r²SCAN+rVV10 predicts that strontium silver manganese telluride (SrAgMnTe<sub>3</sub>) [P2<sub>1</sub>/m] has an Ag 4d orbital occupancy per atom of 9.9, a barycentre of the filled part of the Ag 4d band referenced to the Fermi energy of -4.53 eV, a Mn 3d orbital occupancy per atom of 5.4, a barycentre of the filled part of the Mn 3d band referenced to the Fermi energy of -3.48 eV, a Te 5s orbital occupancy per atom of 1.9 and a barycentre of the filled part of the Te 5s band referenced to the Fermi energy of -11.09 eV.

r2SCAN predicts that rubidium yttrium plutonium oxide (Rb<sub>3</sub>Y<sub>2</sub>PuO<sub>6</sub>) [C2/m] has a NN Y–O separation of 2.31 Å, a NN Pu–O separation of 2.38 Å and a NN Rb–O separation of 2.89 Å.

r²SCAN+rVV10 gives C<sub>10</sub>H<sub>16</sub>B<sub>2</sub>Cl<sub>6</sub>P<sub>2</sub> [Cmc2<sub>1</sub>] an electron effective mass along [010] of 1.7 m₀ and an electron effective mass m<sub>e</sub>* along the a direction of 6.9 m₀.

r2SCAN gives Sr5In9 [R-3m] a lightness (L*) of 82, a colour parameter a* of 1, a CIE 1976 b* coordinate of 0.00 and a C* (CIELAB color) of 1.

r²SCAN+rVV10 gives mercury cadmium sulfide (HgCdS<sub>2</sub>) [P2<sub>1</sub>/m] a b-axis hole mass m<sub>h</sub>,b of 0.17 m₀, an effective mass of holes at 6° to the bc-plane normal of 0.79 m₀ and a hole mass 6° off the c-axis of 9.9 m₀.

r2SCAN predicts that CaAg<sub>4</sub>Ga<sub>2</sub> intermetallic [R-3m] has a volume of 20 Å3/atom.

r2SCAN gives cobalt manganese chromium selenide (CoMnCr<sub>2</sub>Se<sub>6</sub>) [R3] (remark: metallic, and in good metals electrons carry most of the heat) a Pugh ratio (K/G) of 2.23, a speed of longitudinal sound waves of 4.71 km s⁻¹, a transverse speed of sound of 2.49 km s⁻¹, a mean acoustic wave velocity of 2.79 km s⁻¹, a T<sub>D</sub> of 309 K and a glass limit of κ<sub>lat</sub> of 0.75 W/m·K.

r2SCAN predicts that HfTiFe<sub>2</sub>Co<sub>2</sub>Al<sub>2</sub> [P-4m2] has a Pugh ratio (K/G) of 1.42, a speed of longitudinal sound waves of 6.79 km s⁻¹, a transverse speed of sound of 4.10 km s⁻¹, a mean acoustic wave velocity of 4.53 km s⁻¹, a T<sub>D</sub> of 579 K and a glass limit of κ<sub>lat</sub> of 1.5 W/m·K.

r2SCAN gives Ca<sub>2</sub>Pt<sub>2</sub>In intermetallic [C2/c] a ΔE<sub>f</sub> of -1.0 eV atom⁻¹.

r2SCAN gives holmium copper germanide (Ho<sub>2</sub>CuGe<sub>6</sub>) [Amm2] a g(E<sub>F</sub>) of 0.21 per eV per atom.

r2SCAN predicts that Li14MgSi4 [I-42d] has a V<sub>zz</sub>(Mg) of -0.42 ×10²¹ V/m², a η<sub>Q</sub>(Mg) of 0.00, a Mg quadrupolar coupling constant C<sub>Q</sub> (absolute value) of 2.01 MHz, a highest ν<sub>NQR</sub>(Mg) of 0.602 MHz, a V<sub>zz</sub>(Si) of 0.56 ×10²¹ V/m² and a η<sub>Q</sub>(Si) of 0.62.

r2SCAN gives Ni<sub>8</sub>Si<sub>2</sub>As [C2/m] an ε″ (interband, 3 eV) of 9.6 and an ε″ (interband, 5 eV) of 8.1.

r2SCAN predicts that HfPd<sub>2</sub>Pt intermetallic [Cmcm] has a mean atoms-in-molecules (AIM) charge on Hf of 1.91 e, a mean atoms-in-molecules (AIM) charge on Pd of -0.47 e and a mean atoms-in-molecules (AIM) charge on Pt of -0.96 e.

r2SCAN predicts that Nb<sub>3</sub>CrRu<sub>2</sub> intermetallic [Cmmm] has an average volume of niobium atoms by Bader partitioning of 13.9 Å³, an average volume of chromium atoms by Bader partitioning of 13.1 Å³ and an average volume of ruthenium atoms by Bader partitioning of 18.7 Å³.

r2SCAN predicts that V<sub>3</sub>Ni<sub>2</sub>Ir<sub>3</sub> intermetallic [Immm] has a V 3d orbital occupancy per atom of 3.9, a barycentre of the filled part of the V 3d band referenced to the Fermi energy of -2.52 eV, a Ni 3d orbital occupancy per atom of 8.8, a barycentre of the filled part of the Ni 3d band referenced to the Fermi energy of -2.34 eV, an Ir 5d orbital occupancy per atom of 7.9 and a barycentre of the filled part of the Ir 5d band referenced to the Fermi energy of -3.77 eV.

r2SCAN gives Hf<sub>3</sub>Ir<sub>2</sub>In<sub>3</sub> intermetallic [P-62m] a stiffness matrix element C<sub>11</sub> of 231 GPa, a stiffness matrix element C<sub>12</sub> of 116 GPa, a stiffness matrix element C<sub>13</sub> of 109 GPa, a stiffness matrix element C<sub>33</sub> of 180 GPa and a stiffness matrix element C<sub>44</sub> of 87.0 GPa.

r²SCAN+rVV10 gives C6H4BO2Br [C2/c] a ΔE<sub>f</sub> of -0.4 eV atom⁻¹.

r2SCAN gives Gd<sub>5</sub>Ga<sub>3</sub> intermetallic [P4/ncc] a g(E<sub>F</sub>) of 0.71 per eV per atom.

r2SCAN predicts that Sc4As2SeS [P2/m] has an ε″ (interband, 0.5 eV) of 4.1, an ε″ (interband, 0.75 eV) of 2.6, an ε″ (interband, 1 eV) of 1.5, an ε″ (interband, 1.25 eV) of 1.2, an ε″ (interband, 1.5 eV) of 2.2 and an ε″ (interband, 2 eV) of 5.0.

HSE06 predicts that Sr<sub>6</sub>N<sub>3</sub>Cl<sub>2</sub>F [P-3m1] has a calculated band gap E<sub>g</sub> of 2.8 eV.

HSE06 gives lithium cobalt fluoride (LiCoF<sub>4</sub>) [P2<sub>1</sub>/c] a magnitude of the largest Co magnetic moment within atomic spheres of 3.15 Bohr magnetons and a magnitude of the largest F magnetic moment within atomic spheres of 0.16 Bohr magnetons. In the lab, it shows an ordered moment of 3.62 μB (for Co, at 2 K, by neutron diffraction, on a powder).

r2SCAN predicts that CmCrPo<sub>2</sub>O [C2/m] has a Cm 6d partial density of states at the Fermi level per eV per Cm atom of 0.085, a Cm 5f partial density of states at the Fermi level per eV per Cm atom of 0.056, a Fermi-level DOS projected onto Cr 3d orbitals (per eV per Cr atom) of 0.43, a Fermi-level DOS projected onto Po 6p orbitals (per eV per Po atom) of 0.37 and a Fermi-level DOS projected onto O 2p orbitals (per eV per O atom) of 0.022.

r²SCAN+U gives sodium lithium manganese oxide (Na<sub>3</sub>LiMn<sub>2</sub>O<sub>6</sub>) [C2/m] a linear pressure coefficient of E<sub>g</sub> of 29.7 meV/GPa, a calculated volume deformation potential of the band gap a<sub>V</sub> of -3.57 eV, a calculated direct band gap deformation potential ∂E<sub>g</sub>,dir/∂ln V of -4.06 eV, a relative change in magnetic moment per unit volumetric strain, (dM/M)/(dV/V) of 0.40 and an inverse volume compressibility of 120 GPa.

r2SCAN gives La2Co5Zn12 [R-3m] a Fermi-level DOS projected onto La 5d orbitals (per eV per La atom) of 0.78, a Fermi-level DOS projected onto La 4f orbitals (per eV per La atom) of 0.079, a Fermi-level DOS projected onto Co 3d orbitals (per eV per Co atom) of 0.73 and a Fermi-level DOS projected onto Zn 3d orbitals (per eV per Zn atom) of 0.010.